Simulation summary

HSE06 hybrid DFT predicts that cubic MnTlBr$_{3}$ (space group Pm$\bar{3}$m) (at the lattice parameters of TlMnCl$_{3}$) has a calculated VBM–CBM gap of 3.9 eV. HSE06 hybrid DFT gives cubic Sr$_{2}$NF (space group Fd$\bar{3}$m) an E$_{f}$ of -1.9 eV per atom. DFT-LDA predicts that cubic BiVO$_{3}$ (space group Pm$\bar{3}$m) (at the lattice parameters of AlBiO$_{3}$) has a D(E) averaged from about 0.2 eV below to about 0.2 eV above E$_{F}$ of 0.476 states/eV per atom and a max. atomic spin moment m$_{s}$ of 0.000 μB. r²SCAN50 predicts that trigonal ZnHg$_{5}$Se$_{5}$Te (space group P3) (+1% equibiaxial strain in (0001)) has a calculated smallest direct gap of 2.407 eV. N12-SX gives cubic TaP (space group Fm$\bar{3}$m) a calculated VBM–CBM gap of 0.0 eV. When TaP (I41md) is measured, the band gap is 0 eV (metallic, no gap). SevenNet-0 (machine-learned potential) predicts that monoclinic Au$_{2}$Rh$_{3}$IrLa$_{4}$ (space group Cm) (uniaxially strained by +2.25% along [100]) has a strain energy per atom of 1.649 meV atom⁻¹ and a σ (uniaxial, tension positive) of 0.964 GPa. rMS-RPBEl predicts that tetragonal Cr$_{2}$ScGe$_{2}$ (space group I4/mmm) has a V/N of 17 Å³ per atom. r²SCAN+SOC gives NaAuI6 (space group P-1) a V/N of 45 Å³ per atom. PBE0-1/3 predicts that monoclinic Cd$_{6}$S$_{2}$Se$_{3}$Te (space group Cm) (-1.6% equibiaxial strain in (001)) has a calculated VBM–CBM gap of 2.4 eV. PET-OMat-S (machine-learned potential) gives rhombohedral AgPt$_{2}$Mg$_{4}$ (space group R$\bar{3}$m) (-1.6% equibiaxial strain in (0001)) a strain energy per atom of 4.585 meV atom⁻¹ and an average of the two in-plane principal stresses (tension taken as positive) of -2.495 GPa. MS-B86bl gives orthorhombic SnHgS (space group Cmcm) (remark: doubtful: it includes the strain energy of another functional's geometry) an E$_{f}$ of -0.2 eV per atom. MACE-MPA-0 (machine-learned potential) predicts that Ba3CaGe2O9 (space group P-3m1) has a bulk modulus B$_{0}$ of 96 GPa. r2SCAN meta-GGA predicts that tetragonal Al$_{2}$MnV (space group P4/mmm) (remark: doubtful) has a lowest q = 0 optical phonon frequency ν$_{opt}$ (minus sign if imaginary) of 172.7 cm⁻¹. HSE03 predicts that hexagonal SnCe (space group P6$_{3}$/mmc) has a D(E) averaged from about 0.2 eV below to about 0.2 eV above E$_{F}$ of 0.724 states/eV per atom and an average Fermi velocity of 2.159 10⁵ m/s. PBEsol+D3 gives orthorhombic ZnCu$_{2}$GeS$_{4}$ (space group Aem2) (remark: doubtful: it includes the strain energy of another functional's geometry) a total energy with respect to the I$\bar{4}$-ordered phase of 8.887 meV atom⁻¹. r2SCAN meta-GGA predicts that Ta2NbSiC4 (space group P3m1) has a V/N of 13 Å³ per atom. SevenNet-0 (machine-learned potential) predicts that ordered InAl0.5Ga0.5Se3 (space group No. 1) has a V/N of 28 Å³ per atom. MACE-MPA-0 (machine-learned potential) predicts that monoclinic IrPd$_{8}$Fe$_{2}$ (space group C2/m) has a bulk modulus B$_{0}$ of 178 GPa. DFT-LDA predicts that InGa2NAsP (space group Pm) (Pm order with 56% unlike pairs) (remark: doubtful: it includes the strain energy of another functional's geometry) has an E$_{f}$ of -0.3 eV per atom. PBE0-1/3 predicts that monoclinic BiMn$_{2}$Na$_{3}$O$_{6}$ (space group C2/m) has a calculated smallest direct gap of 3.818 eV and a max. atomic spin moment m$_{s}$ of 3.791 μB. DFT (PBEsol) predicts that Cs2K2CdAsP (space group R3m) has a V/N of 41 Å³ per atom. MACE-MPA-0 (machine-learned potential) predicts that hexagonal AlPtMn (space group P6$_{3}$/mmc) has a Hill-averaged shear modulus G$_{H}$ of 46.67 GPa, an E$_{VRH}$ of 126.9 GPa, an elastic stiffness constant C$_{11}$ of 278.0 GPa, an elastic stiffness constant C$_{12}$ of 155.2 GPa, an elastic stiffness constant C$_{13}$ of 81.59 GPa and an elastic stiffness constant C$_{33}$ of 207.2 GPa. r2SCAN meta-GGA predicts that rhombohedral MoTaSi$_{2}$ (space group R$\bar{3}$m) has an E$_{f}$ of 0.1 eV per atom. DFT (PBEsol) predicts that tetragonal K$_{2}$TeF$_{2}$Cl$_{4}$ (space group I4/mmm) has an effective mass of electrons of 0.74 m₀.